Benchmark for C3H3N3O2 (P21/c)

Volume. Calculations give 9.41 Å³/atom with r2SCAN+rVV10. In the lab it is 9.97 Å³/atom (diffraction), 10.87 Å³/atom (293 K, diffraction) and 9.93 Å³/atom (110 K, diffraction).